Calculated properties

Calculations on a (110)-oriented surface of tetragonal Sc4Ru3Si in P4/mmm (11.4 Å film) with r2SCAN+SOC (remark: doubtful: it includes the strain energy of another functional's geometry) yield a surface energy of 1.87 J/m².
Calculations on the (110) surface of Sc5GeTe4 in I4/m (12.9 Å film) with r2SCAN+SOC yield a work function of 3.25 eV.
With HSE12s, we obtain for the (001) surface of TeSe in P212121 (5.6 Å film) a computed band gap of 1.54 eV. Experiment gives bulk Se0.5Te0.5 (alloy, P3121) an optical gap of 0.75 eV (approximate, nominal composition, optical absorption).
With DFT-PBEsol, we obtain for orthorhombic Ba4Cu4Co2O4Se3S in Amm2 a magnetic moment of 0.22 μB per atom.
With r2SCAN+SOC, we obtain for Vac_Zn^{0} in tetragonal TaPd9Zn2 in P4/mmm (48-atom cell) a density of states within about 0.4 eV of the Fermi level of 0.721 states/eV per atom.
With r2SCAN+SOC, we obtain for Vac_Zr^{0} (site 1 of 2) in monoclinic Zr4N5 in C2/m (27-atom cell, N-rich) a formation energy of 2.60 eV.
With DFT-PBEsol, we obtain for tetragonal K2CdGeSe4 in I-42m a hole mass (harmonic mean over directions) of 0.879 m_e, a shear modulus (Hill average) of 12.24 GPa, a Young's modulus (Hill average) of 31.30 GPa, an elastic constant C11 of 40.09 GPa and an elastic constant C12 of 13.13 GPa.
With DFT-r2SCAN, we obtain for c-Zr3N4 a lattice constant a of 6.776 Å. Experiment gives it a = 6.74 Å (powder).
With DFT (LDA), we obtain for Zn substituting for Al in Ni7Al in Fm-3m (1 in 4) (remark: doubtful: it includes the strain energy of another functional's geometry) a substitution energy of 1.16 eV.
With DFT-HSE06, we obtain for a neutral N interstitial in BaYCo4P4 in P4/mmm (40-atom cell) (remark: doubtful: the cells may be in different spin or electronic states, so their differences needn't come from the stated change) a density of states within about 0.4 eV of the Fermi level of 0.325 states/eV per atom.
With DFT-r2SCAN, we obtain for the (100) surface of Mn2Ga5 in P4/mbm (8.7 Å film) a work function of 4.21 eV.
Calculations on a (001)-oriented surface of tetragonal Sc2As in P4/nmm (22.3 Å film) with DFT-HSE06 (remark: doubtful: it includes the strain energy of another functional's geometry) yield a surface energy of 1.16 J/m².
Calculations on a (101)-oriented surface of tetragonal Ba2LaRh in P4/nmm (12.0 Å film) with DFT-r2SCAN yield a work function of 2.37 eV.
With DFT-r2SCAN, we obtain for La4RuZn2 in C2/m a formation energy of -0.29 eV per atom.
With DFT-PBEsol, we obtain for a (100)-oriented surface of tetragonal Fe5Co3 in I4/mmm (5.9 Å film) a surface energy of 2.80 J/m².
With optPBE-vdW, we obtain for orthorhombic V3GaC in Cmcm a density of states within about 0.4 eV of the Fermi level of 0.703 states/eV per atom.
With DFT-PBEsol, we obtain for a (110)-oriented surface of tetragonal CaZr4Zn5 in P4/mmm (7.1 Å film) a density of states within about 0.2 eV of the Fermi level of 1.004 states/eV per atom.
With DFT-r2SCAN, we obtain for a (110)-oriented surface of tetragonal Zr6C2N in P42/mnm (7.7 Å film) a computed band gap of 0.00 eV.
Calculations on monoclinic In3AlN2P2 in Cm with MACE-MPA-0 (machine-learned potential) yield a volume of 18.7 Å³ per atom.
With PET-OMat-S (machine-learned potential), we obtain for a (110)-oriented surface of tetragonal ZrTiFe2 in P4/mmm (6.4 Å film) a surface energy of 2.03 J/m².
Calculations on monoclinic MoOI3Cl in Cm with vdW-DF3-opt2 (remark: doubtful: the cell and its end members may not have kept one structure) yield an energy of mixing from MoOCl4 and MoOI4 in the I4 structure of 4.710 meV/atom.
Calculations on a (001)-oriented surface of monoclinic CaLaAgSe3 in P21/m (17.9 Å film) with DFT-HSE06 yield a mean distance to the nearest neighbour of 2.835 Å, a distance between the film's outermost nuclei of 15.84 Å and a shortest distance between two atoms of 2.624 Å.
With DFT-r2SCAN, we obtain for Al substituting for Sn (next to 1 Pt and 1 Sn) in Sr3PtSn3 in P-1 (1 in 12) a density of states within about 0.4 eV of the Fermi level of 0.429 states/eV per atom.
With AM05, we obtain for Re_Si in α-FeSi2 (1 in 16) a density of states within about 0.4 eV of the Fermi level of 0.498 states/eV per atom.